DFT results

Formula  Symmetry  Theory  Remark  Result  lab value
Rb₂InAlS₄  P2/m  optPBE-vdW  -  hole effective mass (harmonic mean over directions) 0.809 m_0  -
GaAl₂B₂N₅  R3m  DFT-r2SCAN  -  hole effective mass (harmonic mean over directions) 0.830 m_0  -
CsRbTe  P4/nmm  WC  doubtful  hole effective mass (harmonic mean over directions) 2.419 m_0  -
PoAlGaS₄  I4̄  TM  -  hole effective mass (harmonic mean over directions) 0.741 m_0  -
scandium orthoniobate (ScNbO₄)  Pnc2  MVS  doubtful  hole effective mass (harmonic mean over directions) 3.050 m_0  -
YGaTe₃  Cmc2₁  BEEF-vdW  -  hole effective mass (harmonic mean over directions) 0.378 m_0  -
CsKTe  R3̄m  DFT-r2SCAN  doubtful  hole effective mass (harmonic mean over directions) 4.720 m_0  -
Na₃Br₂Cl  Cmcm  DFT-PBEsol  -  hole effective mass (harmonic mean over directions) 1.238 m_0; polycrystalline shear modulus in the Voigt-Reuss-Hill approximation 12.19 GPa; Young's modulus E in the Hill approximation 30.99 GPa; Poisson's ratio (Hill) 0.271; aggregate compressional wave velocity V_P 3.624 km/s  -
Ca₂AuN  R3m  mTASK  doubtful  hole effective mass (harmonic mean over directions) 4.185 m_0  -
Cs2LiInCl6  P-3m1  r2SCAN-L  -  hole effective mass (harmonic mean over directions) 1.966 m_0  -
HfP₂O₆F₂  P3̄m1  r2SCAN+D3(BJ)  doubtful  hole effective mass (harmonic mean over directions) 2.229 m_0  -
PbBi₂HfO₆  R3  HLE17  -  hole effective mass (harmonic mean over directions) 1.128 m_0  -
SnSb₄Se₇  P3̄m1  TASK  -  hole effective mass (harmonic mean over directions) 0.265 m_0  -
Rb6OTe2  Fm-3m  DFT-PBEsol  -  hole effective mass (harmonic mean over directions) 0.585 m_0; polycrystalline shear modulus in the Voigt-Reuss-Hill approximation 8.70 GPa; Young's modulus E in the Hill approximation 21.33 GPa; C11 25.12 GPa; C12 6.93 GPa  -
In₂B₃N₅  I4̄m2  DFT-PBEsol  doubtful  hole effective mass (harmonic mean over directions) 0.405 m_0  -
CuNbO₃  R3̄  DFT-r2SCAN  doubtful  hole effective mass (harmonic mean over directions) 4.714 m_0  -
BaCaZnP₂  Cmc2₁  AK13  doubtful  hole effective mass (harmonic mean over directions) 0.528 m_0  -
Y₂InAlN₄  P3m1  MGGAC  -  hole effective mass (harmonic mean over directions) 0.529 m_0  -
Li₃VSe₄  P4̄3m  DFT-PBEsol  -  hole effective mass (harmonic mean over directions) 1.452 m_0; polycrystalline shear modulus in the Voigt-Reuss-Hill approximation 4.17 GPa; Young's modulus E in the Hill approximation 11.04 GPa; C11 26.32 GPa; C12 2.39 GPa  -
BeAg₂TiO₄  I4̄2m  r2SCAN+D3(BJ)  doubtful  hole effective mass (harmonic mean over directions) 2.225 m_0  -
CdZn₃Te₃Se  Pmm2  MS0  -  hole effective mass (harmonic mean over directions) 0.467 m_0  -
K2SeCl4  I4/mmm  LAK  doubtful  hole effective mass (harmonic mean over directions) 5.055 m_0  -
SnSi₅Ge₄  Imm2  DFT-r2SCAN  -  hole effective mass (harmonic mean over directions) 0.161 m_0; maximum zone-centre vibrational frequency of the computational cell 405.9 cm-1; SnGe₉–SnSi₉ mixing energy (Imm2 endmembers as reference) 20.63 meV atom⁻¹  -
LiBa₂AgP₂  P6̄m2  DFT-r2SCAN  -  hole effective mass (harmonic mean over directions) 0.190 m_0  -
HfMoWO8  P3m1  r2SCAN+D3(BJ)  doubtful  hole effective mass (harmonic mean over directions) 3.465 m_0  -
Pb₂Sn₃HgSe₆  Cm  DFT-r2SCAN  doubtful  hole effective mass (harmonic mean over directions) 0.340 m_0  -
BiSb₃Te₄Br₄  Cm  r2SCAN+D3(BJ)  -  hole effective mass (harmonic mean over directions) 0.811 m_0; maximum zone-centre vibrational frequency of the computational cell 181.7 cm-1; SbTeBr–BiTeBr mixing energy (P21/m endmembers as reference) -0.885 meV atom⁻¹  -
AgInC4N4  P-43m  vdW-DF3-opt2  doubtful  hole effective mass (harmonic mean over directions) 7.780 m_0  -
LaRhPoO₆  P312  MGGAC  doubtful  hole effective mass (harmonic mean over directions) 2.503 m_0  -
SnSi₃O₈  Pmmm  DFT-PBEsol  -  hole effective mass (harmonic mean over directions) 1.357 m_0; polycrystalline shear modulus in the Voigt-Reuss-Hill approximation 154.4 GPa; Young's modulus E in the Hill approximation 386.6 GPa; Poisson's ratio (Hill) 0.252; aggregate compressional wave velocity V_P 9.554 km/s  -
MgCr₂SnO₆  R3  HISS  -  hole effective mass (harmonic mean over directions) 2.419 m_0; maximum spin magnetic moment on a single atom 2.635 μ_B  -
half-Heusler YNiBi  F-43m  WC  doubtful: the gap is so narrow that the bands may be inverted  hole effective mass (harmonic mean over directions) 0.175 m_0  hole mass 0.4 m_e (powder, 300 K, density-of-states mass from Seebeck and Hall data)